DFT results

- CsInBr3 (P-1), I substituting for Br (site 1 of 3), 1 in 18: PBEsol computed width of the largest electronic gap close to EF 2.588 eV, computed ε(lowest unoccupied) − ε(highest occupied) 2.588 eV
- YCoSn (Pnma), (100) surface, 14.4 Å film: PBEsol specific surface energy 1.5 J/m2
- YSc4InN6 (Pm), neutral Sc vacancy (site 4 of 4), 24-atom cell: r²SCAN average outward movement of the atoms coordinating the defect site 0.132 Å, largest atomic shift in the host crystal 0.145 Å
- monoclinic In2Ge2O7, tantalum-on-indium substitution, x_Ta = 25%: SCAN computed width of the largest electronic gap close to EF 2.161 eV, computed ε(lowest unoccupied) − ε(highest occupied) 0.607 eV [observed: undoped In2Ge2O7 (C2/m): band gap 4.43 eV]
- Zn3Zr (P63/mmc), (0001) slab, film 4.3 angstroms in thickness: MS-B86bl (remark: doubtful) D(E) averaged from about 0.2 eV below to about 0.2 eV above EF 0.796 states/eV per atom
- Sn2IrCd (Cmcm): r²SCAN mean atomic volume 21 Å^3/atom
- Mo2S2SeTe (C2/m), sheet, 1 layer: TASK CBM effective mass 0.54 m0
- Cu2RhBa (R3m): r2SCAN+SOC (remark: doubtful: the average over energy may be far from the value at the Fermi level itself, and can even change the other way) D(E) averaged from about 0.4 eV below to about 0.4 eV above EF 0.531 states/eV per atom
- Mn4SnO8 (C2/m), neutral O vacancy (site 3 of 3), 26-atom cell, from the pure elements: PBEsol (remark: not the ground state) energy of formation 3.5 eV
- CuScSrTe3 (P21/m): PBEsol mean atomic volume 28 Å^3/atom
- Zn2Cd2Mg2Se5S (C2): HSE06 (remark: doubtful: it includes the strain energy of another functional's geometry) energy of mixing ΔE_mix (reference states: MgCdZnS3 and MgCdZnSe3, both in space group Imm2) -0.019 meV atom⁻¹
- AlGa7N6P2 (Cm), neutral aluminum on the gallium site (site 6 of 7), supercell of 32 atoms: B3PW91 computed width of the largest electronic gap close to EF 1.210 eV, computed ε(lowest unoccupied) − ε(highest occupied) 1.210 eV
- Al4Pt2WTi (Pmm2), neutral vacancy on the aluminum sublattice (site 2 of 4), supercell of 32 atoms: r²SCAN D(E) averaged from about 0.4 eV below to about 0.4 eV above EF 0.550 states/eV per atom
- orthorhombic Sb2S3, copper-on-antimony substitution (5-fold site), 1 out of 16: r2SCAN+rVV10 lattice parameter along the a axis 11.48 Å, unit-cell parameter b 3.806 Å, lattice constant c 11.18 Å, mean dopant-site bond length (CN = 5) 2.400 Å, relative change in mean atomic volume -1.023 %
- Al2Mg2Se5 (P-3m1), zinc-on-aluminum substitution, 1 out of 8: LDA (remark: doubtful: it includes the strain energy of another functional's geometry) substitution energy E_sub 1.1 eV
- Sc2GeTe4 (P-1), (001) surface, 12.8 Å film: HSE06 computed energy gap 0.8 eV
- α-cristobalite GeO2 (P41212): DD-PBE0 computed width of the largest electronic gap close to EF 7.404 eV, computed ε(lowest unoccupied) − ε(highest occupied) 7.404 eV [observed: GeO2 (rutile, P42/mnm): band gap 4.6 eV (single crystal, spectroscopic ellipsometry)]
- Al2In3PSb4 (R3m), (11-20) slab, film 8.8 angstroms in thickness: HSE12s computed smallest valence-to-conduction band gap at the same k-point 1.598 eV
- Zn4Pt2Ba (P42/mnm): PBEsol E_form -0.5 eV atom⁻¹
- Cr8Ru (I4/mmm): MACE-MPA-0 (machine-learned potential) bulk modulus K 199 GPa
- NbCs2Cl4I2 (I4/mmm), neutral vacancy on the iodine sublattice, supercell of 36 atoms: PBEsol D(E) averaged from about 0.4 eV below to about 0.4 eV above EF 0.825 states/eV per atom
- double perovskite NiMnBi2O6 (P21/c), antimony-on-bismuth substitution, 1 out of 8: r²SCAN computed width of the largest electronic gap close to EF 1.150 eV, computed ε(lowest unoccupied) − ε(highest occupied) 1.150 eV
- RuAsTe (P21/c), (001) slab, film 11.7 angstroms in thickness: HSE06 (remark: doubtful) workfunction 4.7 eV
- CdPb3S4 (Imm2): r2SCAN+rVV10 (remark: doubtful) CBM effective mass 0.49 m0